PdGa$_2$S$_4$ in C2/m, monoclinic, on the lattice of FeGa2S4 / MN12-SX / calculated bandgap energy: 0.00 eV
Al$_5$P$_3$AsSb in R3m, rhombohedral, on the lattice of Ga5P3AsSb / DFT-r2SCAN / calculated bandgap energy: 0.37 eV
GeSi2C2Sn in P3m1, +3.6% shear strain between [1-100] and [11-20] / HSE12s / calculated bandgap energy: 0.00 eV
Li4Cl3Br in Pm-3m, +1.2% biaxial strain in the (001) plane / DFT-HSE06 / calculated bandgap energy: 7.19 eV
ScInN$_2$ in I4$_1$/amd, tetragonal / DD-RSH-CAM / calculated bandgap energy: 2.36 eV
indium(III) arsenate in I$\bar{4}$, tetragonal / mBJ / calculated bandgap energy: 5.77 eV
chalcopyrite copper aluminum telluride, -1.6% biaxial strain in the (001) plane / DFT-HSE06 / calculated bandgap energy: 2.29 eV [measured: unstrained CuAlTe2 (I-42d): band gap = 2.18 eV (single crystal, 80 K, absorption edge from transmission and reflection)]
rock-salt SrO in Fm-3m / DFT-HSE06 / calculated bandgap energy: 4.72 eV [measured: band gap = 6.0 eV (NaCl type, approximate)]
RhCuTe4 in P2/m, at 2 GPa / DFT-HSE06 / calculated bandgap energy: 0.00 eV
InAl$_2$AsBi$_2$ in P3m1, trigonal / MS1 / calculated bandgap energy: 0.00 eV
tin arsenide in C2/m, monoclinic / PBEsol+D3(BJ) / calculated bandgap energy: 0.00 eV
BaSbAs in Cmmm, orthorhombic, at 4.5 GPa / DFT-PBEsol / calculated bandgap energy: 0.00 eV
PbSnSeTe in C2/m, monoclinic / vdW-DF2 / calculated bandgap energy: 0.52 eV
Nb$_3$B$_4$ in Immm, orthorhombic, +3% shear strain between [010] and [001] / HISS / calculated bandgap energy: 0.00 eV [measured: unstrained Nb3B4 (Immm): band gap = 0 eV (metallic, no gap)]
rock-salt quicklime, +1.6% uniaxial strain along [110], other dimensions held / M11-L / calculated bandgap energy: 4.25 eV [measured: unstrained CaO (rock-salt, Fm-3m): band gap = 7.09 eV]
CaAuO$_2$ in C2/m, monoclinic / SCAN0 / calculated bandgap energy: 3.16 eV
RbRhSe$_2$ in R3m, rhombohedral / DFT-HSE06 / calculated bandgap energy: 1.83 eV
chalcopyrite zinc silicon arsenide in I$\bar{4}$2d, tetragonal, at 2 GPa / DFT-HSE06 / calculated bandgap energy: 1.74 eV [measured: ZnSiAs2 (chalcopyrite, I-42d) at ambient pressure: band gap = 1.74 eV (300 K)]
Sr$_2$Au$_2$GeSi in P4mm, tetragonal, on the lattice of Sr2Rh2GeSi / DFT-HSE06 / calculated bandgap energy: 0.00 eV
Li3Bi in P63/mmc, on the lattice of Li3Sb / DFT-HSE06 / calculated bandgap energy: 0.71 eV [measured: unstrained Li3Bi (Fm-3m): band gap = 0.7 eV (thermal gap)]
Ba$_3$NiO$_4$ in R$\bar{3}$c, rhombohedral, -2.4% uniaxial strain along [11-20] / HSEsol / calculated bandgap energy: 3.37 eV
Ga$_5$As$_4$Sb in R3m, rhombohedral, at 6 GPa / DFT-r2SCAN / calculated bandgap energy: 0.45 eV
lithium zinc phosphide in P6$_3$mc, hexagonal / DFT-HSE06 / calculated bandgap energy: 2.00 eV [measured: LiZnP (half-Heusler, F-43m): band gap = 2.04 eV]
SrYPb$_4$ in I$\bar{4}$m2, tetragonal / DFT-HSE06 / calculated bandgap energy: 0.00 eV